With r2SCAN meta-GGA, we obtain for ellisite (Tl₃AsS₃) a density of 6.721 g/cm³, a mean distance to the nearest neighbour of 2.596 Å, a lattice constant a of 9.709 Å, a lattice constant c of 7.120 Å and a mean distance from the As site to its 3 nearest neighbours of 2.260 Å. As measured, it has a density of 7.1 g/cm³ (ellisite, synthetic) and a = 9.571, c = 6.989 Å (single crystal, single-crystal diffraction).

With r2SCAN meta-GGA, we obtain for tetragonal ZrZnSn₂ intermetallic in #123 a density of 7.754 g/cm³, a mean distance to the nearest neighbour of 3.066 Å, a lattice constant a of 4.500 Å, a lattice constant c of 4.166 Å and a mean distance from the Sn site to its 12 nearest neighbours of 3.105 Å.

With r2SCAN+D3(BJ), we obtain for PdSe2Br2Cl4 in P-1 (at 6 GPa) a density of 4.669 g/cm³ and a change in volume of -20.90 %.

With r2SCAN meta-GGA, we obtain for monoclinic Si₂S₃O in #5 a density of 2.260 g/cm³, a mean distance to the nearest neighbour of 1.880 Å, a lattice constant a of 9.653 Å, a lattice constant b of 5.669 Å, a lattice constant c of 5.226 Å and a β of the conventional cell of 120.1 °.

With r2SCAN meta-GGA, we obtain for orthorhombic lanthanum gold zinc silicide LaAuZn₂Si in #44 a density of 8.490 g/cm³, a mean distance to the nearest neighbour of 2.644 Å, a lattice constant a of 4.268 Å, a lattice constant b of 4.300 Å, a lattice constant c of 10.54 Å and a mean distance from the Si site to its 5 nearest neighbours of 2.525 Å.

Calculations on Li2PbGeSe3S in Cm with HSE06 hybrid DFT yield a density of 4.949 g/cm³, a mean distance to the nearest neighbour of 2.411 Å, a lattice constant a of 8.265 Å, a lattice constant b of 9.583 Å, a lattice constant c of 6.303 Å and a β of the conventional cell of 130.9 °.

Calculations on KRb2BiF6 in R3 with r2SCAN meta-GGA yield a density of 4.093 g/cm³, a mean distance to the nearest neighbour of 2.402 Å, a lattice constant a of 6.689 Å, a lattice constant c of 16.74 Å, a mean distance from Rb to its 6 nearest neighbours of 2.805 Å and a mean distance from K to its 6 nearest neighbours of 2.676 Å.

Calculations on tetragonal TaZnAl intermetallic in #129 with r2SCAN meta-GGA yield a density of 9.228 g/cm³, a mean distance to the nearest neighbour of 2.726 Å, a lattice constant a of 3.423 Å, a lattice constant c of 8.393 Å and a mean distance from the Zn site to its 10 nearest neighbours of 2.773 Å.

Calculations on rhombohedral niobium gallium carbide Nb₂GaC in #166 with r2SCAN meta-GGA yield a density of 7.607 g/cm³, a mean distance to the nearest neighbour of 2.347 Å, a lattice constant a of 3.149 Å, a lattice constant c of 20.41 Å and a shortest distance from Ga to another atom of 2.856 Å. In experiments on Nb2GaC (P63/mmc), the density is 7.73 g/cm³.

Calculations on orthorhombic Ta₂RuAl intermetallic in #71 with r2SCAN meta-GGA yield a density of 12.79 g/cm³, a mean distance to the nearest neighbour of 2.685 Å, a lattice constant a of 3.201 Å, a lattice constant b of 4.383 Å, a lattice constant c of 9.068 Å and a mean distance from the Ta site to its 14 nearest neighbours of 2.930 Å.

With r2SCAN meta-GGA, we obtain for rhombohedral tungsten vanadium tantalum carbide WV₂TaC₄ in #160 a density of 10.80 g/cm³, a mean distance to the nearest neighbour of 2.129 Å, a lattice constant a of 3.045 Å, a lattice constant c of 29.55 Å and a mean distance from the W site to its 6 nearest neighbours of 2.168 Å.

With r2SCAN meta-GGA, we obtain for HfNiBi in F-43m (+3% biaxial strain in the (110) plane) a density of 12.00 g/cm³, a mean distance to the nearest neighbour of 2.675 Å, a shortest distance from Ni to its first shell of neighbours of 2.674 Å, a longest distance from Ni to its first shell of neighbours of 2.763 Å and a strain normal to the (110) plane of -2.991 %.

Calculations on hexagonal LaPd₃Au₂ intermetallic in #191 with r2SCAN meta-GGA yield a density of 12.11 g/cm³, a mean distance to the nearest neighbour of 2.812 Å and a mean distance from La to its 18 nearest neighbours of 3.419 Å.

Calculations on trigonal ZrTi₂S₂Se₄ in #156 with r2SCAN+D3(BJ) yield a density of 4.721 g/cm³, a mean distance to the nearest neighbour of 2.539 Å, a lattice constant a of 3.585 Å, a lattice constant c of 17.92 Å and a mean distance from the Ti site to its 6 nearest neighbours of 2.533 Å.

With r2SCAN meta-GGA, we obtain for tetragonal ScZr₂ intermetallic in #139 a density of 5.323 g/cm³, a mean distance to the nearest neighbour of 3.156 Å, a lattice constant a of 3.156 Å, a lattice constant c of 14.25 Å and a mean distance from the Sc site to its 12 nearest neighbours of 3.245 Å.

Calculations on hexagonal calcium copper antimonide CaCuSb in #194 with r2SCAN meta-GGA yield a density of 5.340 g/cm³, a mean distance to the nearest neighbour of 2.801 Å, a lattice constant a of 4.432 Å, a lattice constant c of 8.240 Å and a mean distance from the Sb site to its 3 nearest neighbours of 2.559 Å. In experiments on it, a = 4.44, c = 8.14 Å (single crystal, single-crystal X-ray photographs).

With HSE06 hybrid DFT, we obtain for trigonal CsSiO₆I in #149 a density of 4.464 g/cm³, a mean distance to the nearest neighbour of 1.948 Å, a lattice constant a of 4.887 Å, a lattice constant c of 6.904 Å and a mean distance from the Si site to its 6 nearest neighbours of 1.798 Å.

With r2SCAN meta-GGA, we obtain for orthorhombic zinc cadmium telluride ZnCdTe₂ in #26 a density of 5.653 g/cm³, a mean distance to the nearest neighbour of 2.697 Å, a lattice constant a of 4.455 Å, a lattice constant b of 7.764 Å, a lattice constant c of 7.354 Å and a mean distance from Zn to its 4 nearest neighbours of 2.663 Å.

With rVV10, we obtain for AlGa3Se4F4 in P3m1 a density of 3.963 g/cm³, a mean distance to the nearest neighbour of 2.001 Å, a lattice constant a of 7.729 Å, a lattice constant c of 5.087 Å and a mean distance from the Se site to its 3 nearest neighbours of 2.464 Å.

With HSE06 hybrid DFT, we obtain for tetragonal cesium sodium mercury oxide CsNaHgO₂ in #107 a density of 5.210 g/cm³, a mean distance to the nearest neighbour of 2.183 Å, a lattice constant a of 4.246 Å, a lattice constant c of 13.74 Å and a mean distance from the Na site to its 5 nearest neighbours of 2.912 Å.

Calculations on SrTiPd2Al in I-4m2 with r2SCAN meta-GGA yield a density of 6.080 g/cm³, a mean distance to the nearest neighbour of 2.724 Å, a lattice constant a of 4.193 Å, a lattice constant c of 11.66 Å and a mean distance from the Ti site to its 4 nearest neighbours of 2.586 Å.

With r2SCAN meta-GGA, we obtain for LiMgAu2 in Cmmm a density of 10.94 g/cm³, a mean distance to the nearest neighbour of 2.736 Å and a mean distance from Li to its 14 nearest neighbours of 2.915 Å.

Calculations on PtCuAsS2 in Cmc21 with DFT (PBEsol) yield a density of 7.696 g/cm³, a mean distance to the nearest neighbour of 2.280 Å, a lattice constant a of 3.760 Å, a lattice constant b of 15.65 Å, a lattice constant c of 5.833 Å and a mean distance from the As site to its 4 nearest neighbours of 2.408 Å. In experiments on PtCuAsS2 (Cmc21), a = 3.756, b = 15.876, c = 5.852 Å (diffraction, on the paper's own axes). In experiments on PtCuAsS2 (daomanite, Ama2), the density is 7.57 g/cm³.

With DFT (PBEsol), we obtain for trigonal strontium lead selenide Sr₂PbSe₃ in #164 a density of 5.813 g/cm³, a mean distance to the nearest neighbour of 3.087 Å, a lattice constant a of 4.366 Å, a lattice constant c of 10.72 Å and a mean distance from the Pb site to its 6 nearest neighbours of 3.083 Å.

Calculations on orthorhombic Sc₂Co₂MnRuGe₄ in #21 with r2SCAN meta-GGA (remark: not the ground state) yield a density of 6.938 g/cm³, a mean distance to the nearest neighbour of 2.489 Å, a lattice constant a of 5.541 Å, a lattice constant b of 10.24 Å, a lattice constant c of 5.519 Å and a mean distance from the Ru site to its 4 nearest neighbours of 2.358 Å.

Calculations on trigonal indium aluminum molybdenum oxide InAlMo₂O₈ in #164 with r2SCAN meta-GGA yield a density of 3.952 g/cm³, a mean distance to the nearest neighbour of 1.864 Å, a lattice constant a of 5.574 Å, a lattice constant c of 7.212 Å and a mean distance from the In site to its 12 nearest neighbours of 3.074 Å.

With r2SCAN meta-GGA, we obtain for tetragonal WAuNi₂ intermetallic in #119 a density of 15.55 g/cm³, a mean distance to the nearest neighbour of 2.582 Å, a lattice constant a of 3.652 Å, a lattice constant c of 7.979 Å and a mean distance from the Au site to its 12 nearest neighbours of 2.664 Å.

With r2SCAN meta-GGA, we obtain for rhombohedral magnesium zinc oxide Mg₃ZnO₄ in #166 a density of 4.482 g/cm³, a mean distance to the nearest neighbour of 2.100 Å, a lattice constant a of 2.983 Å, a lattice constant c of 29.18 Å and a shortest distance from Zn to another atom of 2.136 Å.

Calculations on orthorhombic tantalum platinum nitride Ta₃PtN in #47 with r2SCAN meta-GGA yield a density of 16.90 g/cm³, a mean distance to the nearest neighbour of 2.269 Å, a lattice constant a of 2.986 Å, a lattice constant b of 4.237 Å, a lattice constant c of 5.840 Å and a mean distance from the Ta site to its 2 nearest neighbours of 2.108 Å.

Calculations on trigonal vanadium oxide V₂O in #164 with r2SCAN meta-GGA yield a density of 6.280 g/cm³, a mean distance to the nearest neighbour of 2.072 Å, a lattice constant a of 2.674 Å, a lattice constant c of 5.032 Å and a mean distance from the V site to its 3 nearest neighbours of 2.072 Å.

Calculations on tetragonal RuNi₂Zn₃ intermetallic in #123 with r2SCAN meta-GGA yield a density of 9.432 g/cm³, a mean distance to the nearest neighbour of 2.491 Å, a lattice constant a of 2.898 Å, a lattice constant c of 8.692 Å and a mean distance from the Zn site to its 14 nearest neighbours of 2.676 Å.

Calculations on tetragonal CoNiRu₄ intermetallic in #123 with r2SCAN meta-GGA yield a density of 11.53 g/cm³, a mean distance to the nearest neighbour of 2.587 Å, a lattice constant a of 2.626 Å, a lattice constant c of 10.90 Å and a mean distance from the Ru site to its 12 nearest neighbours of 2.611 Å.